Formula; Space group; System; Theory; Result; experiment
rhombohedral InGaSe₃; R3c, no. 161; -; PBE; mean atomic volume 24.5 Å^3/atom; -
InTe; -; sheet; HSE06@PBE; calculated E_g 2.29 eV; -
tetragonal SrBi₂Ta₂O₉; -; at a pressure of 2 GPa; PBEsol; mean atomic volume 13.1 Å^3/atom; SrBi2Ta2O9 (I4/mmm) at ambient pressure: volume 13.85 Å³/atom (diffraction)
orthorhombic InAl₂SbAs₂; Imm2, no. 44; -; HSE06@PBE; calculated E_g 1.08 eV; -
zincblende AlP; -; +0.75% [001] uniaxial strain; LDA; "mass density 2.382 g cm⁻³; mean NN distance 2.359 Å; shortest bond length from Al to its first coordination sphere 2.359 Å; longest Al bond length in the first coordination shell 2.359 Å; average transverse strain -0.254 %"; unstrained AlP (zincblende, F-43m): density 2.38 g/cm³
monoclinic TaMoS₂Se₂; Pm, no. 6; -; PBE+D3(BJ); DOS within ~0.2 eV of E_F 0.535 states/eV per atom; -
HgZnSe2; P3m1; P3m1 order with 38% unlike pairs; Stillinger-Weber (force field); "VRH shear modulus G 22.73 GPa; VRH-averaged elastic modulus E 60.44 GPa; C11 100.2 GPa; C12 47.19 GPa; C13 38.67 GPa; C33 85.69 GPa"; -
cubic ScAlN₂; Fd-3m, no. 227; -; LDA; "mass density 4.348 g cm⁻³; mean NN distance 2.095 Å; unit-cell parameter a 8.484 Å"; -
antiperovskite Sc₃InC; -; -; MACE-MPA-0 (machine-learned potential); "longitudinal wave velocity of the polycrystalline aggregate 6.726 km/s; transverse sound velocity v_t of the polycrystalline aggregate 4.222 km/s; Debye temperature derived from elastic moduli 521.2 K"; -
orthorhombic Hf₂MoN₃; Immm, no. 71; at a pressure of 12 GPa; revPBE; mean atomic volume 11.0 Å^3/atom; -
monoclinic Fe₆ZnSi; P2/m, no. 10; -; PBE; mean atomic volume 11.8 Å^3/atom; -
monoclinic PbSi₂N₄; P2₁/m, no. 11; -; PBEsol; average distance from the Pb site to its 4 nearest neighbors 2.111 Å; -